When a neutral niobium vacancy in orthorhombic NbTi3Si4 in Pmmm (32-atom cell, chemical potentials of the pure elements) is calculated with DFT (PBE), the ΔE_f is 1.57 eV.
We ran PBE+D3(BJ) on a lead dopant on an indium site (site 1 of 2) in trigonal In2Ga2SSe3 in P3m1 (25% Pb-doped) and found that its a is 3.846 Å, its c-axis length is 16.21 Å, its average distance from the impurity site to the 4 nearest atoms is 2.944 Å and its per-atom volume change ΔV/V_0 is -0.613 %.
We ran DFT (PBEsol) on monoclinic Ge3Si3N8 in Pm and found that its calculated largest gap near E_F is 3.370 eV and its calculated E_LUMO − E_HOMO is 3.370 eV.
We ran r2SCAN meta-GGA on rock-salt YSb and found that its electronic density of states near the Fermi level (within about 0.2 eV) is 0.116 states/eV per atom.
When orthorhombic FeB4 is calculated with DFT (PBE), the electronic density of states near the Fermi level (within about 0.2 eV) is 0.312 states/eV per atom.
We ran DFT-LDA on orthorhombic Ge2SiC(100) in Pmn21 (7.7 Å thick film) (remark: doubtful: it includes the strain energy of another functional's geometry) and found that its surface energy γ is 1.59 J/m2.
When a neutral indium antisite on the phosphorus site in cubic Al3InP4 in P-43m (32-atom supercell) is calculated with DFT (PBEsol) (remark: doubtful: the moment doesn't fit the electron count, so bands are partly filled on this k-mesh), the total spin magnetic moment of the cell is 1.26 μB and the largest local spin magnetic moment μ_spin is 0.116 μB.
When tetragonal MgCdTe2(110) in I-42d (11.4 Å thick film) is calculated with PBE+D3(BJ), the electron affinity (EA) is 3.60 eV.
We ran DFT (PBEsol) on a neutral germanium vacancy (site 3 of 4) in monoclinic Ge2Si in C2/m (36-atom supercell) and found that its mean outward displacement of first-shell atoms from the defect site is -0.582 Å and its maximum change in position of a host atom is 2.108 Å.
We ran DFT-LDA on InGaO3 II and found that its volume is 11.2 Å³/atom. In the lab, it shows a volume of 11.42 Å³/atom (diffraction).
When B3 ZnO(110) (6.4 Å thick film) is calculated with HSE06@PBE, the electron affinity (EA) is 4.50 eV. In the lab, ZnO (phase not stated) shows an electron affinity of 4.1 eV (from conduction band level relative to vacuum).
We ran PET-OMat-S+D3(BJ) (machine-learned potential) on rhombohedral BiSbSeTe2 in R3m and found that its min. optical phonon freq. at Γ (imag. as negative) is 46.07 1/cm.
When a bismuth dopant on a tantalum site in hexagonal TaWS2Se2 in P-6m2 (1-in-4 replacement) is calculated with optB88-vdW, the ΔE_sub is 4.90 eV.
We ran HSE06+D3(BJ) on a tellurium dopant on a sulfur site in a sheet of InS (1-in-18 replacement) and found that its calculated largest gap near E_F is 2.818 eV and its calculated E_LUMO − E_HOMO is 2.818 eV.
We ran PET-OMat-S (machine-learned potential) on trigonal Ta2W2CN3(11-20) in P3m1 (7.3 Å thick film) and found that its surface energy γ is 2.52 J/m2.
We ran optB88-vdW on hexagonal NbMoN2 in P-6m2 (remark: doubtful) and found that its electronic density of states near the Fermi level (within about 0.4 eV) is 0.475 states/eV per atom.
We ran DFT (PBEsol) on a sheet of PbSb2Te4 and found that its calculated largest gap near E_F is 0.723 eV and its calculated E_LUMO − E_HOMO is 0.723 eV.
We ran MACE-MPA-0 (machine-learned potential) on monoclinic InGa3PAs2Sb in Pm and found that its volume is 26.0 Å³/atom.
When P substituting for Te (next to 4 Cd) in Cd3HgSTe3 in P3m1 (8.33% P) is calculated with PBEsol+D3(BJ), the calculated E_LUMO − E_HOMO is 0.000 eV.
When a neutral calcium antisite on the palladium site (next to 6 Ca and 3 Pb) in hexagonal CaPdPb in P-62m (27-atom cell, chemical potentials of the pure elements) is calculated with SCAN (remark: doubtful: it includes the strain energy of another functional's geometry), the ΔE_f is 1.75 eV.
When a sheet of Nb2SeS3Br4 in Cm (1 layer) is calculated with r2SCAN+D3(BJ), the ΔE_f is -1.06 eV atom⁻¹.
When rhombohedral CuYOS(11-20) in R3m (11.4 Å thick film) is calculated with HSEsol, the ionization potential is 4.73 eV.
When GaAlPSb in P3m1 is calculated with PET-OMat-S (machine-learned potential), the min. optical phonon freq. at Γ (imag. as negative) is 53.35 1/cm.
We ran DFT (PBEsol) on an arsenic dopant on a germanium site in rhombohedral GeSi7 in R3 (1-in-4 replacement) (remark: doubtful: it includes the strain energy of another functional's geometry) and found that its ΔE_sub is 0.11 eV.
We ran PBE+D3(BJ) on monoclinic TaPtSe4 in C2/c and found that its volume is 21.4 Å³/atom.
We ran r2SCAN meta-GGA on B2 CoAl(110) in Pm-3m (8.0 Å thick film) and found that its vacuum work function is 4.92 eV.
When Sn2S2SeTe in P1 is calculated with vdW-DF2, the electronic density of states near the Fermi level (within about 0.4 eV) is 0.270 states/eV per atom.
We ran DFT (PBEsol) on the (010) surface of Si2CGe in Cm (8.5 Å film) and found that its ⟨d_NN⟩ is 1.988 Å, its z_max − z_min of the slab's atomic positions is 8.213 Å and its minimum nearest-neighbour distance is 1.781 Å.
When a sheet of tetragonal LuOBiS2 in P4/nmm (layer count 2) is calculated with r2SCAN+rVV10, the m_h* (harmonic average over directions) is 0.087 m_0.
When a neutral zirconium vacancy in trigonal ZrTiS4 in P-3m1 (24-atom cell, chemical potentials of the pure elements) is calculated with SevenNet-l3i5 (machine-learned potential) (remark: doubtful: it includes the strain energy of another functional's geometry), the ΔE_f is 8.18 eV.
When a (0001) film of La (approximately 9 Å thick, with Y on the outermost La sites) is calculated with WC, the vacuum work function is 2.41 eV.
When tetragonal LiMnAs(100) in P4/nmm (7.6 Å thick film) is calculated with DFT (PBEsol) (remark: not the ground state), the ⟨d_NN⟩ is 2.396 Å, the z_max − z_min of the slab's atomic positions is 6.287 Å and the minimum nearest-neighbour distance is 2.308 Å.